Calculated properties

At the DFT (LDA) level, the (10-10) surface of HgS (P63mc) (10.8 Å film) shows an E_vac − EF of 5.2 eV.

At the DFT-PBE level, a (112̄0) slab of TaN (tantalum nitride) (P6̄m2) (7.3 Å film) shows an E_vac − EF of 4.4 eV. In the lab, TaN (phase not stated) shows a work function of 4.3 eV (film, approximate, gate metal).

At the DFT-r2SCAN level, a (112̄0)-oriented Mn₂SrP₂ surface (P3̄m1) (3.8 Å film) shows an E_vac − EF of 2.9 eV.

At the DFT-PBEsol level, a (010)-oriented PbSnSi₄Ge₆ surface (Cm) (6.1 Å film) shows an E_vac − EF of 4.8 eV.

At the DFT-PBE level, the (11-20) surface of LiPt (P-6m2) (6.9 Å film) shows an E_vac − EF of 3.7 eV.

At the DFT-PBEsol level, a (100)-oriented NbTaN surface (P4/nmm) (7.8 Å film) shows an E_vac − EF of 3.7 eV.

At the DFT (LDA) level, a (001)-oriented simple cubic germanium surface (16.3 Å film) shows an E_vac − EF of 4.4 eV. When Ge (diamond, Fd-3m) is measured, the work function is 4.7 eV ((001) face, UPS).

According to DFT-PBE, a (110) slab of ReTe₂ (rhenium ditelluride) (Pa3̄) (6.9 Å film) has an E_vac − EF of 4.5 eV.

At the PW91 level, a (010)-oriented MoWGeSi₃ surface (Amm2) (4.6 Å film) shows an E_vac − EF of 4.4 eV.

According to PBE+D4, a (100) slab of Hg₂Ca₃ (about 8 Å thick, with Ag for the outermost Hg) has an E_vac − EF of 2.9 eV.

At the PBE+D3(BJ) level, a (110)-oriented Ag₂Sr surface (Imma) (6.2 Å film) shows an E_vac − EF of 3.3 eV.

At the DFT-r2SCAN level, a (100)-oriented Ni₂ScSi₂ surface (I4/mmm) (3.8 Å film) shows an E_vac − EF of 4.6 eV.